When trigonal BaSrZn2SiGe in P3m1 is calculated with PBEsol, the lowest ω_opt(Γ) (< 0 if imaginary) is 72.34 cm^-1, the ρab (phonon-limited, 300 K) is 46.49 micro-ohm cm, the phonon-limited electrical resistivity ρc at room temperature is 268.0 micro-ohm cm, the dimensionless electron–phonon coupling λel-ph is 0.273 and the electron mean free path at room temperature is 7.563 nm. When trigonal Mg2LaAs2 in P-3m1 is calculated with r2SCAN, the lowest ω_opt(Γ) (< 0 if imaginary) is 121.1 cm^-1. When orthorhombic Ba3SeTe2 in Immm is calculated with rev-vdW-DF2, the lowest ω_opt(Γ) (< 0 if imaginary) is 56.81 cm^-1. When Hg3ZnSeTe3 in Pmm2 (+1.6% biaxial strain in the (001) plane) is calculated with Stillinger-Weber (force field), the lowest ω_opt(Γ) (< 0 if imaginary) is 39.95 cm^-1. We ran r2SCAN on trigonal MgCu2S2 in P-3m1 and found that its lowest ω_opt(Γ) (< 0 if imaginary) is 106.5 cm^-1. When monoclinic In2Al2N3P in Cm is calculated with r2SCAN, the lowest ω_opt(Γ) (< 0 if imaginary) is 90.72 cm^-1. We ran r2SCAN on tetragonal SrRuP in P4/nmm (-2.4% equibiaxial strain in (001), other strain components zero) and found that its lowest ω_opt(Γ) (< 0 if imaginary) is 85.85 cm^-1. When Ta2NbWO6 in R3 is calculated with PBEsol, the lowest ω_opt(Γ) (< 0 if imaginary) is 115.7 cm^-1. When HgZnSeS in Cc (+1.2% uniaxial strain along [010]) is calculated with HSE06, the lowest ω_opt(Γ) (< 0 if imaginary) is 37.13 cm^-1. When cubic Mg6TiO8 in Fm-3m is calculated with r2SCAN, the lowest ω_opt(Γ) (< 0 if imaginary) is 195.8 cm^-1. When hexagonal CaZnOSe in P63mc is calculated with SevenNet-0+D3(BJ) (machine-learned potential), the lowest ω_opt(Γ) (< 0 if imaginary) is 55.86 cm^-1. When rhombohedral CsYTeSe in R3m is calculated with PET-MAD-S 1.6 (machine-learned potential), the lowest ω_opt(Γ) (< 0 if imaginary) is 55.57 cm^-1. When In3Al2AsSb4 in R3m (at 0.5 GPa) is calculated with PBEsol, the lowest ω_opt(Γ) (< 0 if imaginary) is 26.75 cm^-1. When monoclinic Te3SeO8 in C2 (under 4 GPa) is calculated with HSE06, the lowest ω_opt(Γ) (< 0 if imaginary) is 60.52 cm^-1. We ran PBEsol on rhombohedral ScBiSbInO6 in R3 (under 2 GPa) and found that its lowest ω_opt(Γ) (< 0 if imaginary) is 89.75 cm^-1, its average ε∞ is 5.839, its directionally averaged long-wavelength refractive index is 2.416 and its signed birefringence (nε − nω) is -0.119. We ran SevenNet-0+D3(BJ) (machine-learned potential) on rhombohedral MgCd2Zn2O5 in R3m (+2% equibiaxial strain in (10-10), other strain components zero) and found that its lowest ω_opt(Γ) (< 0 if imaginary) is 38.90 cm^-1. As measured, unstrained ZnS (F-43m) has a refractive index of 2.37 (at 589 nm). As measured, unstrained ZnS (phase not stated) has an electronic permittivity of 5.07 (square of refractive index, labelled sodium D line). We ran r2SCAN on hexagonal ZnS (+0.75% [0001]/[1-100] shear strain) and found that its lowest ω_opt(Γ) (< 0 if imaginary) is 71.90 cm^-1, its average ε∞ is 5.381 and its directionally averaged long-wavelength refractive index is 2.320. When rhombohedral KCoTe2 in R3m (fixed KCoSe2 cell) is calculated with HSE06, the lowest ω_opt(Γ) (< 0 if imaginary) is 140.2 cm^-1. When orthorhombic Mo2PdSi3 in Amm2 is calculated with SevenNet-l3i5 (machine-learned potential), the lowest ω_opt(Γ) (< 0 if imaginary) is 46.43 cm^-1. We ran HSE06 on rhombohedral Y2BiTe in R-3m and found that its lowest ω_opt(Γ) (< 0 if imaginary) is 104.3 cm^-1. We ran PET-MAD-S 1.6 (machine-learned potential) on LaIrAs in I41md (+1% biaxial strain in the (100) plane) and found that its lowest ω_opt(Γ) (< 0 if imaginary) is 36.07 cm^-1. We ran r2SCAN on monoclinic PtAu3 in C2/m (biaxially strained by -2.4% in the (001) plane) and found that its lowest ω_opt(Γ) (< 0 if imaginary) is 66.16 cm^-1. We ran r2SCAN+D3(BJ) on rhombohedral TiSnPtS6 in R3 (+2.4% equibiaxial strain in (0001), other strain components zero) (remark: doubtful: the cells may differ in a second way, such as a distortion that only some of them made, so their differences needn't come from the stated change) and found that its lowest ω_opt(Γ) (< 0 if imaginary) is 52.11 cm^-1. We ran PET-OMat-S+D3(BJ) (machine-learned potential) on orthorhombic VNO2F6 in Cmmm (under 4 GPa) and found that its lowest ω_opt(Γ) (< 0 if imaginary) is 26.97 cm^-1.